{"formula": "TaNb3", "sg": "Fm-3m", "xc": "r2SCAN+rVV10", "density of states within about 0.2 eV of the Fermi level [states/eV per atom]": 1.364, "mean Fermi velocity [10⁵ m/s]": 5.547}
{"formula": "Nb2GeSe", "sg": "Imm2", "case": "(100) surface plane, 3.4 Å slab", "xc": "PW91", "density of states within about 0.2 eV of the Fermi level [states/eV per atom]": 1.009}
{"formula": "TiCoCuAl", "sg": "P4mm", "case": "(110) surface plane, 7.9 Å slab", "xc": "DFT-PBEsol", "density of states within about 0.2 eV of the Fermi level [states/eV per atom]": 0.722}
{"formula": "TiTaW2", "sg": "Cmm2", "case": "(010) surface plane, 6.8 Å slab", "xc": "DFT-PBE", "density of states within about 0.2 eV of the Fermi level [states/eV per atom]": 1.226}
{"formula": "bcc molybdenum", "case": "(001) surface plane, 6.3 Å slab", "xc": "PW91", "density of states within about 0.2 eV of the Fermi level [states/eV per atom]": 1.307}
{"formula": "hafnium ditelluride", "sg": "P-3m1", "case": "2D sheet, 3L", "xc": "RPBE", "density of states within about 0.2 eV of the Fermi level [states/eV per atom]": 0.266}
{"formula": "FeSb2", "case": "(001) film, about 8 Å thick", "xc": "AM05", "density of states within about 0.2 eV of the Fermi level [states/eV per atom]": 1.032, "spin polarisation near the Fermi level [%]": -42.86, "largest spin moment on one atom [μB]": 2.480}
{"formula": "PtPb", "sg": "P63/mmc", "case": "(10-10) surface, 3.8 Å film", "xc": "DFT-PBE", "density of states within about 0.2 eV of the Fermi level [states/eV per atom]": 0.669}
{"formula": "platinum diarsenide", "sg": "P-3m1", "case": "(10-11) surface plane, 7.8 Å slab", "xc": "DFT-PBE", "density of states within about 0.2 eV of the Fermi level [states/eV per atom]": 0.439}
{"formula": "LaMnSi", "sg": "P4/nmm", "xc": "revPBE", "density of states within about 0.2 eV of the Fermi level [states/eV per atom]": 0.711, "spin polarisation near the Fermi level [%]": -67.87, "largest spin moment on one atom [μB]": 1.907, "lab value": "ordered moment = 3.27 μB (for Mn, at 1.4 K, by neutron diffraction, on a polycrystal)"}
{"formula": "ReSTe", "sg": "P6_3mc", "case": "2D sheet, layer count 1", "xc": "LDA (VWN)", "density of states within about 0.2 eV of the Fermi level [states/eV per atom]": 0.730}
{"formula": "Ag2CuSn", "sg": "P2_1/m", "xc": "DFT-r2SCAN", "density of states within about 0.2 eV of the Fermi level [states/eV per atom]": 0.236}
{"formula": "GaSbTe3", "sg": "R3m", "case": "2D sheet, layer count 1", "xc": "PBEsol+D3(BJ)", "remark": "doubtful", "density of states within about 0.2 eV of the Fermi level [states/eV per atom]": 0.260}
{"formula": "L10 TiGa", "case": "(110) surface plane, 21.6 Å slab", "xc": "DFT-PBEsol", "density of states within about 0.2 eV of the Fermi level [states/eV per atom]": 0.815}
{"formula": "Ru2Pt", "sg": "Immm", "case": "(010) surface plane, 3.8 Å slab", "xc": "DFT-PBE", "density of states within about 0.2 eV of the Fermi level [states/eV per atom]": 1.822}
{"formula": "ScPdZn", "sg": "Cmcm", "case": "(100) surface plane, 6.4 Å slab", "xc": "DFT-PBEsol", "density of states within about 0.2 eV of the Fermi level [states/eV per atom]": 0.784}
{"formula": "Hf3Co2Ge3", "sg": "Cmcm", "case": "(001) surface plane, 13.2 Å slab", "xc": "DFT-PBE", "density of states within about 0.2 eV of the Fermi level [states/eV per atom]": 0.719}
{"formula": "vanadium aluminum carbide MAX phase", "case": "(11-20) surface plane, 7.2 Å slab", "xc": "DFT-PBE", "density of states within about 0.2 eV of the Fermi level [states/eV per atom]": 0.722}
{"formula": "Zr2SiGe", "sg": "P2_1/m", "case": "(010) surface plane, 7.7 Å slab", "xc": "PW91", "density of states within about 0.2 eV of the Fermi level [states/eV per atom]": 0.503}
{"formula": "Pt2Mo-type VNi2", "case": "(001) surface plane, 3.8 Å slab", "xc": "DFT-PBE", "density of states within about 0.2 eV of the Fermi level [states/eV per atom]": 2.019}
{"formula": "WC-type tantalum carbide", "xc": "DFT-PBEsol", "density of states within about 0.2 eV of the Fermi level [states/eV per atom]": 0.810, "mean Fermi velocity [10⁵ m/s]": 3.758}
{"formula": "W2GeSi3", "sg": "Amm2", "case": "(010) surface, 6.9 Å film", "xc": "DFT-PBEsol", "density of states within about 0.2 eV of the Fermi level [states/eV per atom]": 0.681}
{"formula": "ruthenium", "case": "thin film exposing the (0001) face, around 11 angstroms thick, outermost ruthenium swapped out for iridium", "xc": "BLYP", "density of states within about 0.2 eV of the Fermi level [states/eV per atom]": 1.173}
{"formula": "Ga2PSb", "sg": "R3m", "xc": "DFT (LDA)", "density of states within about 0.2 eV of the Fermi level [states/eV per atom]": 0.040}
{"formula": "WMoTe4", "sg": "Pm", "case": "2D sheet, 2L", "xc": "vdW-DF-cx", "density of states within about 0.2 eV of the Fermi level [states/eV per atom]": 0.238}
{"formula": "dhcp palladium", "xc": "r2SCAN+rVV10", "density of states within about 0.2 eV of the Fermi level [states/eV per atom]": 2.026, "mean Fermi velocity [10⁵ m/s]": 2.459}
{"formula": "CrNbS4", "sg": "Cm", "xc": "PBE+D3(BJ)", "density of states within about 0.2 eV of the Fermi level [states/eV per atom]": 0.497, "spin polarisation near the Fermi level [%]": -33.18, "largest spin moment on one atom [μB]": 0.414}
{"formula": "PbGeCSi", "sg": "P3m1", "case": "(11-20) surface plane, 5.7 Å slab", "xc": "DFT-PBEsol", "density of states within about 0.2 eV of the Fermi level [states/eV per atom]": 0.391}
{"formula": "trigonal BaSi2", "sg": "P-3m1", "case": "(11-20) surface, 6.1 Å film", "xc": "DFT-PBEsol", "density of states within about 0.2 eV of the Fermi level [states/eV per atom]": 0.534}
{"formula": "L10 FePd", "sg": "P4/mmm", "case": "(110) surface, 5.7 Å film", "xc": "AM05", "density of states within about 0.2 eV of the Fermi level [states/eV per atom]": 1.020, "spin polarisation near the Fermi level [%]": -72.97, "largest spin moment on one atom [μB]": 3.210}
{"formula": "Ti", "case": "(0001) film, about 14 Å thick, with Ag for the outermost Ti", "xc": "revPBE", "density of states within about 0.2 eV of the Fermi level [states/eV per atom]": 0.998}
{"formula": "orthorhombic dimolybdenum carbide", "case": "(010) surface plane, 12.1 Å slab", "xc": "DFT-PBE", "density of states within about 0.2 eV of the Fermi level [states/eV per atom]": 0.658}